compound & symmetry & case & theory & remark & highest phonon wavenumber at q = 0 (without LO–TO splitting) [cm⁻¹] & observed \\
\hline
Ba$_{2}$LaTaO$_{6}$ & Fm$\bar{3}$m & - & PET-OMat-S (machine-learned potential) & without LO-TO splitting & 789 & - \\
KInO$_{2}$ & P6$_{3}$/mmc & under biaxial strain of +2% in the (11$\bar{2}$0) plane & MACE-MPA-0 (machine-learned potential) & without LO-TO splitting & 475 & - \\
ordered ZrS$_{0.5}$SeTe$_{0.5}$ & P3m1 & - & rVV10 & without LO-TO splitting & 288 & - \\
RuW2C2N & Amm2 & - & PET-OMAD-S (machine-learned potential) & without LO-TO splitting & 709 & - \\
rhombohedral KNbO$_{3}$ & R3m & under biaxial strain of +1% in the (0001) plane & DFT-PBEsol & without LO-TO splitting & 561 & unstrained KNbO3 (R3m): highest zone-centre phonon = 600 cm⁻¹ (A1(TO) frequency) \\
MgCrCl$_{6}$ & R$\bar{3}$ & - & DFT (r2SCAN) & without LO-TO splitting & 306 & - \\
In2B2PSb3 & P3m1 & - & DFT-PBEsol & without LO-TO splitting & 634 & - \\
SiC & C2/m & uniaxial [100] strain of -3.6%, laterally clamped & DFT (r2SCAN) & without LO-TO splitting & 1007 & unstrained SiC (3C (zinc blende), F-43m): highest zone-centre phonon = 797.5 cm⁻¹ (292 K, FTIR reflectance) \\